Calculated properties

Al2SSeTe [Cm]
functional: DFT-r2SCAN
isotropic aggregate VS: 2.331 km s⁻¹
Debye temperature from elastic constants: 257.0 K

Hf4N3 [R-3m, No. 166]
functional: PET-MAD-S 1.6 (machine-learned potential)
G_VRH: 126.8 GPa
polycrystalline Young's modulus (Hill): 313.7 GPa
C11: 359.0 GPa
C12: 97.52 GPa
C13: 130.3 GPa
C33: 353.0 GPa

NaGaAsH [P63mc]
functional: DFT-PBEsol
E_f: -0.3 eV atom⁻¹

Ca3SiO [Imma, No. 74], (010) biaxial strain, ε = -3%
functional: HSE03
calculated energy band gap: 0.2 eV
experiment: unstrained Ca3SiO (Imma): band gap 0.87 eV (powder, diffuse reflectance)

Mo3Rh2Cu3 [R32, No. 155]
functional: DFT-HSE06
volume: 14 A^3/atom

TaPt4Ni4 [I4/mmm, No. 139]
functional: AM05
net spin moment: 0.1 μB/atom

Ir4Pt3 [Imm2]
functional: BEEF-vdW
density of states within about 0.2 eV of the Fermi energy: 1.304 states/eV per atom

Mg3Pd4Al2 [P-3m1, No. 164]
functional: PET-MAD-S 1.6 (machine-learned potential)
volume: 15 A^3/atom

Rb2PbSb2 [Ibam, No. 72]
functional: DFT-r2SCAN
calculated direct band gap: 0.434 eV

In4Al2N5P [P3m1]
functional: DFT-HSE06
calculated energy band gap: 0.0 eV

indium disilicate (In2Si2O7) [P2_1/m, No. 11], +1.5% [100] uniaxial strain, lateral dimensions fixed
functional: DFT-r2SCAN
conduction-band effective mass: 0.34 mₑ

Pt2Mo-type VNi2 [Immm], +4.5% shear strain between [010] and [100]
functional: DFT-r2SCAN
mean distance to the closest neighbouring atom: 2.457 Å
shortest V–neighbor distance in the first coordination shell: 2.468 Å
longest V–neighbour distance in the first coordination sphere: 2.547 Å

Fe3Pd [P2/m, No. 10]
functional: DFT-PBEsol
calculated density: 9.140 g/cm3
mean distance to the closest neighbouring atom: 2.472 Å
cell parameter a: 2.551 Å
b lattice parameter: 4.051 Å
c-axis length: 4.915 Å
interaxial angle β in the conventional cell: 101.5 deg

Mg2CuGaSe4 [Ama2, No. 40]
functional: PET-MAD-S 1.6 (machine-learned potential)
volume: 24 A^3/atom

FePd2PtNi4 [Pmmm, No. 47]
functional: optB86b-vdW
net spin moment: 0.8 μB/atom

Fe2Sn [P-3m1]
functional: DFT-PBEsol
net spin moment: 1.2 μB/atom

C3NH5Cl, atomically thin sheet
functional: DFT-HSE06
remark: without LO-TO splitting
maximum zone-center phonon frequency (no LO-TO splitting): 3215 1/cm

Sb3Se4 [P63/m]
functional: PBEsol+D4+SOC
remark: doubtful: it includes the strain energy of another functional's geometry
E_f: -0.1 eV atom⁻¹

rutile HfO2 [P42/mnm]
functional: DFT-r2SCAN
G_VRH: 112.2 GPa
polycrystalline Young's modulus (Hill): 290.5 GPa
C11: 294.6 GPa
C12: 206.8 GPa
C13: 160.0 GPa
experiment: HfO2 (P21/c): shear modulus 109.2 GPa (powder, sonic resonance at room temperature); HfO2 (monoclinic, P21/c): Young's modulus 240 GPa (298 K)

WFeNi6 [P4/mmm, No. 123], pressurized to 5 GPa
functional: DFT-r2SCAN
density of states within about 0.2 eV of the Fermi energy: 0.883 states/eV per atom
spin polarisation in the vicinity of the Fermi level: -8.23 %
maximum local spin moment: 3.253 μ_B

C12H16Cl2AgN4O2 [P-1, No. 2]
functional: r2SCAN+D3(BJ)
remark: doubtful: a missing or small moment may come from starting with too little spin, or none
E_f: -0.2 eV atom⁻¹

VAu [P4/mmm, No. 123]
functional: DFT-r2SCAN
remark: doubtful
mean distance to the closest neighbouring atom: 2.724 Å
cell parameter a: 2.724 Å
c-axis length: 4.099 Å

cubic rubidium cadmium chloride
functional: MACE-MPA-0 (machine-learned potential)
G_VRH: 10.86 GPa
polycrystalline Young's modulus (Hill): 28.49 GPa
C11: 45.07 GPa
C12: 15.31 GPa
C44: 8.77 GPa
Poisson's ratio νH in the Hill approximation: 0.312

PdNi2Zn [P4/mmm], on the lattice of PdNi2Al
functional: DFT-PBEsol
density of states within about 0.2 eV of the Fermi energy: 0.992 states/eV per atom
mean Fermi speed: 2.875 10⁵ m/s
spin polarisation in the vicinity of the Fermi level: -40.12 %
G_VRH: 66.09 GPa
polycrystalline Young's modulus (Hill): 177.8 GPa
C11: 235.3 GPa